First-principles data

When LiNiScS3 (space group No. 182) is calculated with a study of an altermagnet's splitting in HSE06 (with r2SCAN+rVV10's k-mesh correction), the average altermagnetic spin splitting (HSE06) is 0.052 eV. We ran DFT (r2SCAN) on PdVO3 (space group No. 63) and found that its calculated VBM–CBM gap is 0.22 eV. When Na3Mn2O5 (space group P-1) is calculated with r2SCAN+U, the largest local moment is 3.30 μ_B, the saturation magnetization is 0.00 T and the ferromagnetic stabilization energy relative to the lowest competing magnetic order is -6 meV per magnetic atom. When CaCdO2 (space group No. 47) is calculated with hybrid DFT (HSE06), the net magnetization is 0.00 Bohr magnetons per atom. When K2PdBr5 (space group P4/mmm) is calculated with r2SCAN+rVV10, the density ρ is 3.71 g/cm^3, the E_hull (compound itself excluded from the hull) is 25 meV/atom, the cohesion energy is 2.89 eV/atom and the density of states at the Fermi energy is 0.14 per eV per atom. When LiSrLaH6 (space group No. 107) is calculated with r2SCANh, the net magnetization is 0.00 Bohr magnetons per atom. When LiZnP (space group P63mc) is calculated with r2SCAN+rVV10, the E_hull (compound itself excluded from the hull) is 37 meV/atom. We ran DFT (r2SCAN) on Gd2Ru6Zn11 (space group No. 166) and found that its net magnetization is 0.59 Bohr magnetons per atom. We ran DFT (PBE) on Zr2Ta7S (space group No. 129) (spin-unpolarized) and found that its V/N is 18.9 Å3/atom. When SrRu2O6 (space group No. 12) is calculated with DFT (r2SCAN), the net magnetization is 0.00 Bohr magnetons per atom. When RbTe (space group No. 189) is calculated with DFT (r2SCAN), the density ρ is 3.66 g/cm^3, the E_hull (compound itself excluded from the hull) is -18 meV/atom and the cohesion energy is 2.53 eV/atom. We ran DFT (PBE) on Ni2BeSi (space group No. 4) and found that its formation energy per atom is -0.53 eV/atom. When Ra2LuNbO6 (space group No. 225) is calculated with DD-r2SCANH with spin-orbit coupling, the DD-r²SCANH direct–fundamental gap difference Eg,dir − Eg is 0.06 eV. We ran DFT (r2SCAN) on Li2Pd (space group P6/mmm) and found that its V/N is 13.8 Å3/atom. As measured, Li2Pd (P6/mmm) has a volume of 14.09 Å³/atom (diffraction). When Cu3TaSe2S2 (space group Cmm2) is calculated with hybrid DFT (HSE06), the calculated VBM–CBM gap is 2.60 eV. We ran r2SCANh on KNa(NO3)2 (space group No. 146) (spin-unpolarized) and found that its calculated Eg^dir is 4.62 eV and its density ρ is 2.21 g/cm^3. When Cs2Rh3Hg2Pb5 (space group P-62m) is calculated with DFT (r2SCAN), the density ρ is 8.75 g/cm^3, the E_hull (compound itself excluded from the hull) is 10 meV/atom, the cohesion energy is 2.95 eV/atom and the density of states at the Fermi energy is 0.32 per eV per atom. When Sr5I2O12 (space group R-3) (no spin) is calculated with DFT (PBE), the formation energy per atom is -1.81 eV/atom. In experiments on Sr5I2O12 (phase not stated), the formation enthalpy is -950.1 kcal/mol, or -2.168 eV/atom (298 K). We ran r2SCAN+rVV10 on AgAl2Cl8 (space group No. 12) (remark: the magnetic order is undecided) and found that its largest local moment is 0.38 μ_B, its saturation magnetization is 0.00 T and its ferromagnetic stabilization energy relative to the lowest competing magnetic order is -1 meV per magnetic atom. We ran DFT (r2SCAN) on MnPO4·H2O (space group No. 15) and found that its bulk modulus is 72 GPa. We ran DFT (r2SCAN) on V3Fe (space group No. 223) and found that its formation energy per atom is -0.07 eV/atom. When Cu2SiS3 (space group No. 44) is calculated with DFT (r2SCAN), the density ρ is 3.99 g/cm^3, the E_hull (compound itself excluded from the hull) is 17 meV/atom and the cohesion energy is 4.09 eV/atom. When Cu2SiS3 (wurtzite, P63mc) is measured, the density is 3.81 g/cm³ (high-temperature modification). When LiHgOCl (space group No. 51) is calculated with DFT (PBE), the net magnetization is 0.00 Bohr magnetons per atom. We ran r2SCAN+rVV10 on NaLiGeS3 (space group No. 144) and found that its net magnetization is 0.00 Bohr magnetons per atom. When CsBa3Ge24 (space group No. 225) is calculated with DFT (r2SCAN), the V/N is 25.5 Å3/atom. When Li3AgO2 (space group No. 72) is calculated with DFT (r2SCAN), the formation energy per atom is -1.47 eV/atom. We ran DFT (r2SCAN) on ZnTeO3 (zinc tellurite) (space group No. 62) and found that its density ρ is 6.54 g/cm^3 and its cohesion energy is 3.71 eV/atom. Experiment gives ZnTeO3 (Pbca) a density of 5.31 g/cm³ (experimental, not X-ray density). When NiGeI (space group No. 129) is calculated with r2SCAN+rVV10, the formation energy per atom is 0.21 eV/atom. We ran DFT (r2SCAN) on KBF4 (potassium fluoroborate) (space group No. 85) and found that its formation energy per atom is -3.23 eV/atom. In the lab, KBF4 (Pnma) shows a formation enthalpy of -1887 kJ/mol (single crystal, 298 K, reaction calorimetry). When Yb6Ni3Al7O24 (space group No. 15) is calculated with r2SCAN+U, the density ρ is 6.92 g/cm^3 and the E_hull (compound itself excluded from the hull) is 36 meV/atom. We ran hybrid DFT (HSE06) on thortveitite-type indium germanate (space group No. 12) and found that its calculated Eg^dir is 3.86 eV. In the lab, it shows a band gap of 4.43 eV. We ran r2SCAN+rVV10 on BaI2 (barium iodide) (space group No. 225) and found that its net magnetization is 0.00 Bohr magnetons per atom.